Computed values

- orthorhombic Bi$_{2}$I$_{4}$O$_{13}$ in P2$_{1}$2$_{1}$2$_{1}$: HSE06+D3 calculated smallest valence-to-conduction band separation at the same k-point 4.46 eV
- orthorhombic Na$_{2}$Ga$_{2}$GeS$_{6}$ in Fdd2, geometry optimized with r2SCAN: evGW0 calculated smallest valence-to-conduction band separation at the same k-point 4.78 eV [lab value: band gap 3.1 eV]
- Ba5Nb4O15 in P-3m1, on the r2SCAN structure: G0W0@r²SCAN, plus r²SCAN's shift by spin-orbit coupling calculated smallest valence-to-conduction band separation at the same k-point 4.49 eV [lab value: smallest direct gap 3.9 eV (powder, diffuse reflectance)]
- downeyite (SeO$_{2}$): B3LYP calculated smallest valence-to-conduction band separation at the same k-point 5.73 eV